Calculated properties

compound & symmetry & system & method & remark & result & experimental value \\
\hline
LiMnAs & P4/nmm & - & PBEsol & - & density of states within about 0.4 eV of the Fermi level 0.208 states/eV per atom; largest spin moment on one atom 3.434 μB & ordered moment 3.72 μB (tetragonal, antiferromagnetic, for Mn, 1.6 K, neutron powder diffraction) \\
tungsten mononitride (WN) & P6$_3$mc, No. 186 & - & RPBE & - & density of states within about 0.4 eV of the Fermi level 0.658 states/eV per atom & - \\
Ge$_4$Si$_3$C & P3m1, No. 156 & - & optB86b-vdW & - & density of states within about 0.4 eV of the Fermi level 0.104 states/eV per atom & - \\
Nb$_2$WMoS$_8$ & Pmm2, No. 25 & point defect V$_{Nb}^{0}$ (site 2 of 2), supercell size: 24 atoms & rev-vdW-DF2 & - & density of states within about 0.4 eV of the Fermi level 0.297 states/eV per atom & - \\
Pt2S2SeTe & P3m1 & Ga substituting for Pt (next to 3 S and 3 Te), 25% Ga & rev-vdW-DF2 & doubtful: the average over energy may be far from the value at the Fermi level itself, and can even change the other way & density of states within about 0.4 eV of the Fermi level 0.262 states/eV per atom & - \\
Ca2NiH4 & Cmmm & Pb substituting for Ca, 1 in 8 & RPBE & - & density of states within about 0.4 eV of the Fermi level 0.291 states/eV per atom & - \\
SnCuO2 & - & Ga substituting for Sn in a sheet, 25% Ga & PBE & - & density of states within about 0.4 eV of the Fermi level 0.214 states/eV per atom & - \\
Ti$_3$CrN$_4$ & Pm-3m, No. 221 & point defect W$_{Cr}$, 1 out of 4 & PBEsol & - & density of states within about 0.4 eV of the Fermi level 0.448 states/eV per atom; spin polarisation near the Fermi level 10.71 %; net spin moment of the cell 7.185 μB; largest spin moment on one atom 2.234 μB & - \\
SnSi2Ge3 & P3m1 & Sb substituting for Ge (next to 1 Ge and 3 Sn), 1 in 12 & LDA & doubtful & density of states within about 0.4 eV of the Fermi level 0.158 states/eV per atom & - \\
C15 ZrZn$_2$ & - & - & rev-vdW-DF2 & - & density of states within about 0.4 eV of the Fermi level 0.968 states/eV per atom & - \\
Si4Ge3Sn & P3m1 & P substituting for Ge (site 1 of 3), 1 in 12 & rev-vdW-DF2 & - & density of states within about 0.4 eV of the Fermi level 0.166 states/eV per atom & - \\
Ni$_2$GaAl & Fm-3m, No. 225 & - & r²SCAN & - & density of states within about 0.4 eV of the Fermi level 0.449 states/eV per atom & - \\
Zr$_2$ScN$_3$ & Immm, No. 71 & - & PBEsol & - & density of states within about 0.4 eV of the Fermi level 0.260 states/eV per atom; Drude plasma energy (mean over directions) 7.022 eV; resistivity times mean free path, ρλ (mean over directions) 9.356 10⁻¹⁶ Ω m²; energy of mixing from ZrN and ScN in the Fm-3m structure -36.20 meV/atom & - \\
Li2Si & R-3m & - & r²SCAN+D3(BJ) & - & density of states within about 0.4 eV of the Fermi level 0.181 states/eV per atom & - \\
MnP-type PdGe & Pnma & (010) surface, 7.1 Å film & r²SCAN+rVV10 & - & density of states within about 0.4 eV of the Fermi level 0.403 states/eV per atom & - \\
TiTaSi$_4$ & F222, No. 22 & - & PBEsol & - & density of states within about 0.4 eV of the Fermi level 0.286 states/eV per atom & - \\
Mo3ReS7Te & P3m1 & neutral S monovacancy (site 6 of 7), 36 atoms per supercell & r²SCAN+rVV10+SOC & - & density of states within about 0.4 eV of the Fermi level 0.243 states/eV per atom & - \\
Si$_2$CGe & P3m1, No. 156 & point defect P$_{Ge}$, 1 out of 9 & PBEsol & - & density of states within about 0.4 eV of the Fermi level 0.257 states/eV per atom & - \\
C54-titanium disilicide & - & vanadium-on-Ti substitution, 12.5% V-doped & PBEsol & - & density of states within about 0.4 eV of the Fermi level 0.332 states/eV per atom & - \\
FePtNi & P3m1, No. 156 & point defect Ga$_{Pt}$, 11.1% Ga-doped & vdW-DF2 & - & density of states within about 0.4 eV of the Fermi level 0.914 states/eV per atom; spin polarisation near the Fermi level -52.91 %; net spin moment of the cell 32.35 μB; largest spin moment on one atom 2.756 μB & - \\
Ti$_3$TaSi$_8$ & Cm, No. 8 & point defect Hf$_{Ti}$ (site 1 of 2), 1 out of 6 & r²SCAN & - & density of states within about 0.4 eV of the Fermi level 0.306 states/eV per atom & - \\
FeB-type titanium monosilicide & Pnma, No. 62 & point defect C$_{i}^{0}$, supercell size: 32 atoms & LAK & - & density of states within about 0.4 eV of the Fermi level 0.397 states/eV per atom & - \\
ZrNbCN & P4/mmm, No. 123 & point defect V$_{Zr}^{0}$, +3.6% biaxial epitaxial strain on (001) (ordered-phase indexing), 32-atom simulation cell & optB88-vdW & - & density of states within about 0.4 eV of the Fermi level 0.365 states/eV per atom & - \\
Sn$_2$Si$_4$CGe$_5$ & P1, No. 1 & - & r²SCAN & - & density of states within about 0.4 eV of the Fermi level 0.110 states/eV per atom & - \\